DFT (PBEsol) gives SnPbPF (#38) (at 2 GPa) a longest P–X distance (X = first-shell neighbor) of 2.781 Å and a volumetric change of -4.477 %.

PET-OMat-S (machine-learned potential) gives ZrLa₂BaO₆ (#14) (-2% uniaxial strain along [010]) a volume of 17.5 Å³/atom.

HSE06@PBE gives Pb₂SbTaO₆ (#38) a theoretical bandgap of 1.09 eV.

bond-order (force field) gives wurtzite CdTe (#186) (-1% biaxial strain in the (11-20) plane) a volume of 33.7 Å³/atom. Experimentally, unstrained CdTe (F-43m) has a volume of 34.01 Å³/atom (diffraction).

DFT (PBEsol) predicts that Hf₃Ca₃Si₂C₂ (#115) has a density of states N(E) averaged over approximately E_F ± 0.2 eV of 0.475 states/eV per atom.

SevenNet-0+D3(BJ) (machine-learned potential) predicts that Ga₄ZnMgO₈ (#216) has a VRH shear modulus G of 65.72 GPa, a VRH-averaged elastic modulus E of 174.8 GPa, a c11 of 221.0 GPa, a c12 of 146.2 GPa, a c44 of 95.81 GPa and a Hill-averaged Poisson ratio of 0.330.

DFT (PBEsol) predicts that Ga3InN4 (I4/mmm) has a theoretical density of 7.672 g/cc, an avg. NN distance r_NN of 2.107 Å, a unit cell dimension a of 4.374 Å, a length of lattice vector c of 8.600 Å and an average Ga-site bond length (6 nearest neighbors) of 2.162 Å.

DFT (PBEsol) gives WInO₃ (#221) (-0.75% uniaxial strain along [001]) a volume of 12.4 Å³/atom.

HSE06@PBE gives cubic In₂Ge₂O₇ a theoretical minimum vertical band gap of 2.689 eV. Measurements on In2Ge2O7 (C2/m) find a band gap of 4.43 eV.

DFT (PBEsol) gives an atomically thin sheet of MoSSe a unit cell dimension a of 3.204 Å, an avg. NN distance r_NN of 2.435 Å and a vertical distance between the top and bottom atoms of 3.224 Å.

rSCAN predicts that an atomically thin sheet of InCl₃ (on the lattice of InBr3) (remark: doubtful) has a m_h* (harmonic average over directions) of 5.744 m_0.

DFT (PBEsol) predicts that an atomically thin sheet of GaIn₅Se₆ (+1.5% biaxial strain in its plane) (remark: doubtful) has an ionization energy of 5.89 eV.

DFT (PBE) gives AgZr₂C (#194) a density of states N(E) averaged over approximately E_F ± 0.2 eV of 0.842 states/eV per atom.

DFT (LDA) gives WSSe (P-3m1) (+1% uniaxial strain along [11-20]) a m_h* (harmonic average over directions) of 0.736 m_0.

revPBE gives Zr₂CaBaO₆ (#123) (remark: doubtful: it includes the strain energy of another functional's geometry) a total energy with respect to the Imm2 structure of 37.85 meV atom⁻¹.

PBE+D3 predicts that Cu6SnSb (Pmm2) (-1.5% uniaxial strain along [001]) has a density of states N(E) averaged over approximately E_F ± 0.2 eV of 0.216 states/eV per atom and a uniaxial stress (+ tensile, − compressive) of -1.418 GPa.